Simulation summary

vdW-DF-C09 run on BaSrF2Br2 [R-3m] finished: average volume per atom = 26.1 Å^3/atom
PBE run on titanium disilicide (TiSi2) [#71] finished: average volume per atom = 14.3 Å^3/atom; vs observed: TiSi2 (Fddd): volume 14.14 Å³/atom (diffraction)
MACE-MPA-0+D3(BJ) (machine-learned potential) run on Li1 Na1 Nb2 O6 [#146] finished: average volume per atom = 11.6 Å^3/atom
PBEsol run on Hf1 O3 Zn1 [#155], +2.25% strain applied along the [0001] axis finished: average volume per atom = 11.7 Å^3/atom
PBE run on zinc-blende gallium nitride [#216], +2.4% strain applied along the [001] axis finished: average volume per atom = 11.9 Å^3/atom; vs observed: unstrained GaN (P63mc): volume 11.52 Å³/atom (diffraction)
PET-OMat-S+D3(BJ) (machine-learned potential) run on Al1 Ga1 O4 Zn1 [#74], +1.5% equibiaxial strain in (100) finished: average volume per atom = 10.3 Å^3/atom
rigid-ion Morse (force field) run on Al3 O6 Sc1 [#164], at p = 12 GPa finished: average volume per atom = 9.1 Å^3/atom
LDA run on Ba3 P2 S1 Zn1 [#123] finished: average volume per atom = 31.2 Å^3/atom
GFN1-xTB (tight binding) run on C1 N8 Si5 [#82], -1% strain applied along the [001] axis finished: average volume per atom = 9.4 Å^3/atom
PET-OMat-S (machine-learned potential) run on Au4 In3 Sn1 [#25], -3% equibiaxial strain in (010) finished: average volume per atom = 21.6 Å^3/atom
PBEsol run on CdZnIn4O8 [F-43m] finished: average volume per atom = 13.5 Å^3/atom
PET-OMat-S (machine-learned potential) run on Al3 As1 Ga3 N5 [#8], +2% equibiaxial strain in (010) finished: average volume per atom = 13.1 Å^3/atom
PBEsol run on Zr3Si3P8 [P-6], at 15 GPa finished: average volume per atom = 16.0 Å^3/atom
PET-MAD-S 1.6 (machine-learned potential) run on Mo1 S6 Te1 [#123], at p = 5 GPa finished: average volume per atom = 26.9 Å^3/atom
LDA run on Ba1 O3 Sn2 [#129] finished: average volume per atom = 20.5 Å^3/atom
PBE run on O6 Pb1 Sr1 Ti2 [#123], +0.5% equibiaxial strain in (001) finished: average volume per atom = 12.5 Å^3/atom
PET-OMat-S (machine-learned potential) run on Au2 Fe1 Ni1 [#123] (remark: not the ground state) finished: average volume per atom = 14.8 Å^3/atom
MS2 run on tellurium (Te) [#221], -0.75% equibiaxial strain in (110) finished: average volume per atom = 30.6 Å^3/atom; vs observed: unstrained Te (P3121): volume 33.94 Å³/atom (diffraction)
PBEsol run on tetragonal strontium zirconate [#140], +1.2% equibiaxial strain in (001) finished: average volume per atom = 14.0 Å^3/atom; vs observed: unstrained SrZrO3 (Pnma): volume 13.79 Å³/atom (diffraction)
PBEsol run on TaSiC2 [P3m1], at 3 GPa finished: average volume per atom = 12.0 Å^3/atom
PBE+U run on Ba3 Fe2 O9 Te1 [#186] finished: average volume per atom = 14.1 Å^3/atom
PET-MAD-S 1.6 (machine-learned potential) run on Ir3 La1 Si2 [#191], -3% equibiaxial strain in (0001) finished: average volume per atom = 16.2 Å^3/atom
PET-MAD-S 1.6+D3(BJ) (machine-learned potential) run on Al2 Ga3 N6 Sc1 [#156] finished: average volume per atom = 11.4 Å^3/atom
PBEsol run on Mo3 Na1 O9 [#191] finished: average volume per atom = 13.8 Å^3/atom
r²SCAN run on Nb1 O5 W1 [#107] finished: average volume per atom = 18.3 Å^3/atom
PET-OMAD-S (machine-learned potential) run on PtPb4 [P4/nbm], at 4.5 GPa finished: average volume per atom = 24.9 Å^3/atom; vs observed: PtPb4 (P4/nbm) at ambient pressure: volume 26.55 Å³/atom (diffraction)
r²SCAN run on spinel sodium molybdate, -0.5% strain applied along the [001] axis finished: average volume per atom = 13.3 Å^3/atom; vs observed: unstrained Na2MoO4 (Fd-3m): volume 13.50 Å³/atom (298 K, diffraction)
LDA run on C3 Ge2 [#160], at p = 8 GPa finished: average volume per atom = 10.1 Å^3/atom
PBEsol run on Bi3 Sb1 Zn4 [#187] finished: average volume per atom = 23.4 Å^3/atom
PBE run on Pb2 S1 Se1 [#166] finished: average volume per atom = 28.4 Å^3/atom
Tersoff (force field) run on beta-cristobalite silica [#227], at p = 1.5 GPa finished: average volume per atom = 18.0 Å^3/atom; vs observed: SiO2 (Fd-3m) at ambient pressure: volume 15.04 Å³/atom (diffraction)
SevenNet-0 (machine-learned potential) run on Li2 Nb1 O6 Sb1 [#146], R3 configuration, 54% heteroatomic pairs finished: average volume per atom = 12.3 Å^3/atom